Simulation summary

HSE06@PBE predicts that a two-dimensional structure of MoSSe (space group Pnma, no. 62) (4 layers) has an electron affinity of 3.77 eV.
optB88-vdW predicts that rhodium sesquioxide(0001) (space group R-3c, no. 167) (4.6 Å film) has a γ_surf of 1.50 J/m^2.
DFT (r2SCAN) predicts that a neutral vacant germanium site (site 6 of 12) in SnPbSi10Ge12 (space group P1, no. 1) (24-atom cell) has an average displacement of first-nearest-neighbor atoms away from the defect site of -0.481 Å and a displacement d_max of the most displaced host atom of 1.954 Å.
DFT (PBEsol) gives the (100) surface of Si5C (space group I-4m2) (7.1 Å film, hydrogen-capped) an electron affinity of 3.99 eV.
DFT (PBE) gives the (010) surface of In5GaAs6 (space group Cm) (13.0 Å film) a calculated E_g^dir of 0.472 eV.
In the lab, Au (Fm-3m) shows a mean surface energy of 1.39 J/m² (at the melting point). rSCAN gives gold(001) (space group Fm-3m, no. 225) (4.1 Å film) (remark: doubtful: it includes the strain energy of another functional's geometry) a γ_surf of 1.03 J/m^2.
rev-vdW-DF2 gives a neutral vacant selenium site (site 1 of 4) in Bi3Sb3Se4S2 (space group P3m1, no. 156) (36-atom cell, from the pure elements) an energy of formation of 1.66 eV.
MACE-MPA-0+D3(BJ) (machine-learned potential) predicts that ordered SrHf0.5Zr0.25Ti0.25O3 (space group P4/m, no. 83) has a formation energy per atom of -3.53 eV/atom.
PET-OMAD-S (machine-learned potential) gives a neutral Ir vacancy in Sr3Ir2O7 (space group Ccce) (48-atom cell, from the pure elements) an energy of formation of 1.19 eV.
DFT (PBEsol) gives a neutral Si-on-C antisite in Si2CGe (space group P-4m2) (32-atom cell) an average displacement of first-nearest-neighbor atoms away from the defect site of 0.342 Å and a displacement d_max of the most displaced host atom of 0.344 Å.
DFT (LDA) gives Ga3AsSb2 (space group I-4m2, no. 119) a unit-cell edge length a of 4.188 Å, a length of lattice vector c of 17.66 Å, a volumetric mass density of 5.656 g/cm^3, an average distance from each atom to its closest neighbor of 2.543 Å and a minimum distance between any two atoms of 2.489 Å.
optB88-vdW gives Fe4Co2NiPd (space group Pmma, no. 51) a calculated energy band gap of 0.00 eV.
hybrid DFT (HSE06) gives ordered GaTe0.25Se0.5S0.25 (space group P3m1, no. 156) a calculated max. energy gap near E_F of 1.242 eV and a calculated energy gap between occupied and unoccupied states of 1.242 eV.
PBE+D3(BJ) predicts that a two-dimensional structure of ordered BiSbSe1.5Te1.5 (space group Cm, no. 8) (1 layer) has a cleaving energy of 0.45 J/m^2.
PET-OMAD-S (machine-learned potential) predicts that AgAu3Hg4Te4I4 (space group Pm, no. 6) (remark: doubtful: the cell and its end members may not have kept one structure) has a mixing energy relative to AgHgTeI and AuHgTeI in the Pmma structure of -0.780 meV per atom.
DFT (PBEsol) gives a neutral scandium interstitial in YScTa2O8 (space group P2, no. 3) (24-atom cell) a total magnetic moment per cell of 0.931 μ_B and a largest local spin magnetic moment μ_spin of 0.166 μ_B.
DFT (r2SCAN) predicts that ThNiIn(10-10) (space group P-62m, no. 189) (12.5 Å film) has a work function of 3.07 eV.
As measured, FeS2 (Pa-3) has a volume of 13.25 Å³/atom (diffraction). PET-OMat-S (machine-learned potential) gives iron pyrite (FeS2) a V/N of 13.0 Å^3/atom.
As measured, SiO2 (amorphous) has an electron affinity of 0.9 eV (300 K, approximate). PBEsol+D3 gives α-quartz silicon dioxide(0001) (space group P3_221, no. 154) (12.7 Å film) an electron affinity of 4.59 eV.
hybrid DFT (HSE06) gives a neutral bromine antisite on the chlorine site in ordered Na3OBr0.5Cl0.5 (space group Fm-3m, no. 225) (40-atom cell) a calculated max. energy gap near E_F of 3.536 eV and a calculated energy gap between occupied and unoccupied states of 3.536 eV.
DFT (PBEsol) gives AgHf2N3 (space group R-3m, no. 166) an isotropic shear modulus μ (Hill approximation) of 51.80 GPa, a Young's modulus (Voigt–Reuss–Hill average) of 142.4 GPa, a c11 of 316.3 GPa, a c12 of 138.7 GPa and a c13 of 102.8 GPa.
DFT (LDA) gives a substitutional lead impurity at the aluminum site in zinc-blende aluminium phosphide (1 in 16) (remark: doubtful: it includes the strain energy of another functional's geometry) a substitutional energy of 2.63 eV.
DFT (PBEsol) gives the (11-20) surface of CdHgSSe (space group R3m) (8.5 Å film) a VBM depth below vacuum of 5.64 eV.
hybrid DFT (HSE06) predicts that a sheet of VCrP2Se8 (space group C2) (1 layer) (remark: doubtful: this k-mesh is coarse for a metal) has a VBM depth below vacuum of 5.89 eV.
PET-OMat-S (machine-learned potential) predicts that TiNbSi4 (space group F222, no. 22) has an isotropic shear modulus μ (Hill approximation) of 116.1 GPa, a Young's modulus (Voigt–Reuss–Hill average) of 279.3 GPa and a Poisson's ratio (Voigt–Reuss–Hill average) of 0.203.
DFT (r2SCAN) predicts that a substitutional germanium impurity at the aluminum site (4-fold site) in ordered In0.5Ga0.5AlSe3 (space group Cm, no. 8) (16.7% Ge) has a unit-cell edge length a of 16.81 Å, a b-axis lattice constant of 3.825 Å, a length of lattice vector c of 10.72 Å, an average bond length at the dopant site (4 nearest neighbors) of 2.512 Å and a relative variation of the volume per atom of 0.597 %.
DFT (PBEsol) gives the neutral hydrogen interstitial in ordered InGa0.5Al0.5O3 (space group R3, no. 146) (40-atom cell, from the pure elements) an energy of formation of 1.17 eV.
Measurements on TiBr4 (Pa-3) find a formation enthalpy of -616.7 kJ/mol (298 K). r2SCAN+D3(BJ) predicts that titanium tetrabromide (space group C2/c, no. 15) has a formation energy per atom of -1.56 eV/atom.
DFT (PBEsol) gives TiNbAlC(11-20) (space group P-6m2, no. 187) (7.6 Å film) an average distance from each atom to its closest neighbor of 2.239 Å, a slab thickness between the outermost nuclei of 6.054 Å and a minimum distance between any two atoms of 2.015 Å.
DFT (LDA) predicts that a substitutional arsenic impurity at the sulfur site (site 1 of 3) in ordered Hf0.5Zr0.5S1.5Se0.5 (space group P3m1, no. 156) (1 in 12) has a calculated energy gap between occupied and unoccupied states of 0.000 eV.
TPSS predicts that Mg3Cd2Be3S8 (space group Cmm2, no. 35) (remark: doubtful) has a directionally averaged hole effective mass (harmonic mean) of 0.628 m_e.
RPBE predicts that a substitutional bromine impurity at the sulfur site in TaWS2Se2 (space group P-6m2, no. 187) (1 in 8) has a mean density of states in a window of roughly ±0.4 eV centred on E_F of 0.430 states/eV per atom.